Calculated properties

* β-indium monoselenide, under 2 GPa pressure: HSE06+D3 (remark: without LO-TO splitting) highest-frequency Γ mode without LO–TO splitting 239 cm-1; vs experiment: InSe (P63/mmc) at ambient pressure: highest zone-centre phonon 227 cm⁻¹ (micro-Raman at room temperature)
* HgZn<sub>2</sub>Te<sub>3</sub> (Cm, monoclinic), Cm configuration: PET-OMat-S (machine-learned potential) G<sub>Hill</sub> 17.46 GPa, Young's modulus E in the Hill approximation 45.47 GPa, maximum zone-centre phonon frequency ω<sub>max</sub> of the modelled cell 170.4 cm-1, relative energy E<sub>rel</sub> (reference: Cc ordering) 6.782 meV/atom, isotropic Poisson ratio (VRH) 0.302, aggregate compressional wave velocity V<sub>P</sub> 3.148 km s⁻¹